Compound, Space group, Case, Theory, Result, measured
zinc monosulfide, P3m1, (112̄0) in-plane biaxial strain of -1.6%, HSE06, theoretical smallest direct gap 3.439 eV; harmonic mean of the directional hole effective masses 0.434 mₑ, "unstrained ZnS (phase not stated): hole mass 0.58 m_e (300 K, zincblende and wurtzite not distinguished); unstrained ZnS (zinc blende, F-43m): band gap 3.68 eV (direct, bulk)"
C₆F₁₅P, R3̄, under 3 GPa pressure, HSE06+D3, theoretical smallest direct gap 6.236 eV, -
Bi₁₂HfO₂₀, I23, (001) in-plane biaxial strain of +1.2%, HSE06, theoretical smallest direct gap 3.878 eV, -
cubic potassium metaniobate, -, +0.5% [001] uniaxial strain, HSE06, theoretical smallest direct gap 3.545 eV; median optical excitation energy 7.234 eV; energy relative to the unstrained structure 0.315 meV/atom; uniaxial tensile stress (negative in compression) 1.971 GPa, -
C13H11Br2N2Sb, Cm, "+2% biaxial strain in the (001) plane, other dimensions held", HSE06, theoretical smallest direct gap 3.003 eV; energy relative to the unstrained structure 0.329 meV/atom; mean in-plane stress σ∥ (positive = tensile) 0.199 GPa, -
MgZnTe2, Pmn21, +1% uniaxial strain along [100], PBEsol, theoretical smallest direct gap 1.669 eV, -
rock salt caesium chloride, Fm3̄m, -, GW (G0W0 from PBE), theoretical smallest direct gap 7.681 eV, CsCl (Pm-3m): band gap 8.3 eV
ZrSnPtSe₆, P3m1, (0001) in-plane biaxial strain of +3%, HSE06+D3, theoretical smallest direct gap 1.234 eV; energy relative to the unstrained structure 20.13 meV/atom; mean in-plane stress σ∥ (positive = tensile) 4.167 GPa, -
Pb₃Zn₂STe₄, R3m, -, AM05, theoretical smallest direct gap 0.975 eV, -
thallous nitrite, P3₁21, (0001) in-plane biaxial strain of +1.2%, HSE06, theoretical smallest direct gap 3.320 eV; energy relative to the unstrained structure 0.098 meV/atom; mean in-plane stress σ∥ (positive = tensile) 0.306 GPa, -
Zn₅HgSSe₅, R3, -, MS1, theoretical smallest direct gap 1.222 eV, -
H-type lanthanum pyrosilicate, P1̄, +1.6% [010] uniaxial strain, HSE06, theoretical smallest direct gap 6.831 eV, -